DFT results

compound & symmetry & system & measured & method & remark & result \\
\hline
HfPt5Al & P4/mmm & - & - & r²SCAN with the RPA's correction & - & mean energy of a set of vacancies with the RPA's correction 1.93 eV \\
As$_{17}$Co$_{2}$Zr$_{16}$ & #164 & - & - & DFT-r2SCAN & the magnetic order is undecided & magnetic moment 0.0 μB/atom \\
Ge$_{2}$SiSn & #122 & - & - & DFT-PBEsol & - & bulk modulus 66 GPa \\
BaSF & Cmce & - & - & a learned potential, on slabs that it relaxed and DFT didn't & - & mean surface energy of the equilibrium shape, from slabs that a learned potential relaxed and DFT didn't 0.59 J/m²; share of the equilibrium shape on its main form of face, from slabs that a learned potential relaxed and DFT didn't 60 %; flatness of the equilibrium shape, from slabs that a learned potential relaxed and DFT didn't 1.15; elongation of the equilibrium shape, from slabs that a learned potential relaxed and DFT didn't 1; sphericity of the equilibrium shape, from slabs that a learned potential relaxed and DFT didn't 0.93 \\
Ru3GaGe2 & Cmmm & (100) surface & - & RPBE & - & adsorption energy of H by RPBE -0.25 eV; adsorption energy of S by RPBE -1.04 eV; adsorption energy of H less that of S by RPBE 0.79 eV \\
B$_{5}$Be$_{2}$Cu$_{5}$Te$_{12}$ & #82 & - & - & DFT-HSE06 & - & calculated band gap 1.8 eV \\
CsRbBa2Zr2Nb2O12 & P-4m2 & - & - & DFT-r2SCAN & - & bulk modulus 149 GPa \\
GaAlP2 & P-4m2 & - & - & DFT-r2SCAN & - & formation energy -0.6 eV/atom \\
Cs$_{3}$Sc$_{8}$Se$_{16}$Th$_{3}$ & #166 & - & - & DFT-PBEsol & - & volume 26 Å³/atom \\
dipotassium tetratungstate & #147 & - & - & DFT-r2SCAN & - & magnetic moment 0.0 μB/atom \\
AcRhSi$_{3}$ & #12 & (31-4) facet & - & DFT-r2SCAN & - & surface energy 1.1 J/m2 \\
Cs2Sr3Si4Te4O24 & R-3 & - & - & r²SCAN+rVV10 & - & density 4.81 g/cm³; energy above competing phases 42 meV/atom; cohesive energy 5.09 eV/atom \\
AlLiMg$_{2}$Te$_{4}$ & #31 & - & - & r²SCAN+rVV10 & - & calculated band gap 2.8 eV \\
Ir$_{2}$SnTeTi$_{2}$ & #122 & - & - & DFT-r2SCAN & - & shear modulus 66 GPa; Young's modulus 175 GPa \\
C$_{10}$Mo$_{13}$ & #25 & ISPIN = 1 & - & DFT-r2SCAN & - & density 8.89 g/cm³; cohesive energy 6.50 eV/atom; states at Fermi level 0.354 per eV per atom \\
Gd$_{13}$O$_{24}$Sc$_{3}$ & #148 & - & - & DFT-r2SCAN & the magnetic order is undecided & largest atomic moment 6.85 μB; magnetisation 0.14 T; lead of parallel spins over the best other order -4 meV per magnetic atom \\
Zr4V2W3Re3 & R-3m & (10-11) surface & - & DFT-r2SCAN & - & surface energy 3.0 J/m2 \\
Sr3ZnIn8I32 & P1 & - & - & optB86b-vdW & - & formation energy -0.7 eV/atom \\
Ge$_{3}$Mo$_{2}$O$_{12}$ & #10 & - & - & DFT-HSE06 & - & calculated band gap 2.6 eV \\
Al$_{44}$LaSi$_{15}$ & #83 & - & - & DFT-r2SCAN & - & volume 16 Å³/atom \\
K3SbO & P3m1 & (11-20) surface & - & r²SCAN+rVV10 & - & surface energy 0.3 J/m2 \\
NaV2O5 & C2/m & - & - & DFT-r2SCAN & - & mean surface energy of the equilibrium shape 0.61 J/m²; share of the equilibrium shape on its main form of face 35 %; flatness of the equilibrium shape 1.46; sphericity of the equilibrium shape 0.86; formation energy of a 5 nm particle -2.493 eV per atom \\
CsCl-type rubidium iodide & #221 & - & RbI (Fm-3m): highest zone-centre phonon 76 cm⁻¹ (film, far-infrared transmission) & r²SCAN+rVV10, harmonic & - & lowest optical phonon at Γ (negative if imaginary) by r2SCAN 71 cm⁻¹; highest phonon at Γ without the LO shift by r2SCAN 71 cm⁻¹; lowest phonon among the waves that double the cell (negative if imaginary) by r2SCAN 39 cm⁻¹; most imaginary phonon (negative, or 0 if there is none) by r2SCAN 0 cm⁻¹; top of the phonon spectrum by r2SCAN 103 cm⁻¹; mean phonon frequency by r2SCAN 61 cm⁻¹ \\
tin(IV) selenide & #62 & - & - & r²SCAN+rVV10 & - & bulk modulus 37 GPa \\